First-principles data

When PdSe2O5 (C2/c) (sheared by +4.5% between the [001] and [010] axes) is calculated with rev-vdW-DF2, the calculated band gap Eg is 0.76 eV.
When Zn2SSe (P3m1) (+4.5% biaxial strain in the (0001) plane) is calculated with LDA, the calculated band gap Eg is 1.19 eV.
We ran LDA on CdZnW2O8 (P2) (+1.5% uniaxial strain along [010]) and found that its calculated band gap Eg is 2.78 eV.
We ran HSE06@PBE on fluorite calcium fluoride and found that its calculated band gap Eg is 9.22 eV. Measurements on CaF2 (Fm-3m) find a band gap of 12.2 eV.
We ran PBE0@PBE on Ge4S2SeTe (Pm) (biaxial ε∥ = +1%, (001) plane) and found that its calculated band gap Eg is 1.79 eV.
We ran HSE06@PBE on GaInN2 (P-62m) and found that its calculated band gap Eg is 1.36 eV. In the lab, In0.5Ga0.5N (alloy, wurtzite, P63mc) shows a band gap of 1.75 eV (film, 295 K, optical absorption).
We ran LDA (VWN)+SOC on alpha-Sn (Fd-3m) (+1.6% uniaxial strain along [001], other dimensions held) and found that its calculated band gap Eg is 0.00 eV. In experiments on unstrained Sn (α (gray tin), Fd-3m), the band gap is 0.0 eV (zero-gap).
When Sn3N4 (tin(IV) nitride) (I-43d) is calculated with PBE, the calculated band gap Eg is 0.25 eV. As measured, Sn3N4 (γ, spinel, Fd-3m) has a band gap of 1.55 eV.
When Ga8SeS7 (P3m1) (P = 0.5 GPa) is calculated with PBE+D3(BJ), the calculated band gap Eg is 1.42 eV.
We ran HSE06 on CdHgTe2 (P-4m2) (P = 2 GPa) and found that its calculated band gap Eg is 0.74 eV.
When ScInN2 (R-3m) (biaxial ε∥ = +3%, (10-10) plane) is calculated with HSE06, the calculated band gap Eg is 2.78 eV.
When In2AlGaO6 (R3) is calculated with HSE06@PBE, the calculated band gap Eg is 3.38 eV.